DFT results

Within r2SCAN, Ga2NiPt (space group P4/mmm) is found to have a calculated band gap of 0.00 eV.

Within HSE06@PBE, Zn2SSe (space group P3m1) (+3% biaxial strain in the (0001) plane) is found to have a calculated smallest direct gap of 2.499 eV.

Cd4CuGaO6 (space group P2/m) was studied in PBE (remark: doubtful), where its density of states within about 0.4 eV of the Fermi level equals 0.190 states/eV per atom.

Within PET-OMat-S (machine-learned potential), NbC (space group P6_3mc) is found to have an energy of formation of 0.03 eV/atom. As measured, NbC (Fm-3m) has a formation enthalpy of -141 kJ/mol, or -0.731 eV per atom.

CoTiAs (space group Pnma) was studied in PBE, where its largest spin moment on one atom equals 0.000 μB.

A freestanding sheet of MoSnS2Se2 was studied in HSE06, where its calculated band gap equals 0.00 eV.

Au (space group Fm-3m) (at p = 6 GPa) was studied in PBEsol, where its lattice constant a equals 4.040 Å, its density equals 19.84 g/cm³, its mean distance to the nearest neighbour equals 2.857 Å, its shortest distance from Au to its first shell of neighbours equals 2.857 Å, its longest distance from Au to its first shell of neighbours equals 2.857 Å and its change in volume equals -3.062 %. Experimentally, Au (ccp, Fm-3m) at ambient pressure has a density of 19.32 g/cm³ (293 K). Experimentally, Au (fcc, Fm-3m) at ambient pressure has a = 4.078 Å (298 K).

LuSc2LaO6 (space group R32) was studied in SevenNet-0 (machine-learned potential), where its lowest optical phonon at the zone centre (negative if imaginary) equals -158.3 cm⁻¹.

SnPdAuIn (space group P3m1) was studied in PBEsol, where its density of states within about 0.2 eV of the Fermi level equals 0.503 states/eV per atom, its mean Fermi velocity equals 7.985 10⁵ m/s, its Drude plasma energy (mean over directions) equals 7.112 eV, its Drude plasma energy (in the basal plane) equals 7.726 eV, its Drude plasma energy (along c) equals 5.691 eV and its resistivity times mean free path, ρλ (mean over directions) equals 9.457 10⁻¹⁶ Ω m².

L10 NiFe (space group P4/mmm) (+1% biaxial strain in the (001) plane) was studied in EAM (force field), where its volume equals 11.4 Å³/atom. When unstrained NiFe (P4/mmm) is measured, the volume is 11.49 Å³/atom (diffraction).

Cd3HgTe4 (space group Cm) was studied in HSE06, where its calculated band gap equals 0.83 eV. When Cd0.75Hg0.25Te (alloy, F-43m) is measured, the optical gap is 1.03 eV (film, electrodeposited, annealed at 300 C, optical absorption).

Within MACE-MPA-0 (machine-learned potential), Sn2ZnMgO6 (space group R3) (remark: without LO-TO splitting) is found to have a top optical phonon of 596 cm-1.

Within PBE, ilmenite-type SnMgO3 (space group R-3) is found to have a mean electron mass of 0.29 m_e.

PbSi3Ge4 (space group P3m1) was studied in GFN1-xTB (tight binding) (remark: without LO-TO splitting), where its top optical phonon equals 357 cm-1.

InGa2AlP4 (space group Amm2) (-1% biaxial strain in the (100) plane) was studied in PBEsol, where its energy relative to the unstrained cell equals 2.330 meV/atom and its mean in-plane stress, positive in tension equals -1.674 GPa.

Within r2SCAN, cubic BaF2 (space group Fm-3m) is found to have a volume of 20.0 Å³/atom. When it is measured, the volume is 19.86 Å³/atom (diffraction).